Simulation summary

HSE06 hybrid DFT run on WSe2 (P-6m2) finished: computed E_g^dir = 2.01 eV [lab value: WSe2 (P63/mmc): smallest direct gap 1.69 eV (as the energy of the A exciton, extrapolated to 0 K, by reflectance contrast spectroscopy, on a flake 20 nm thick)]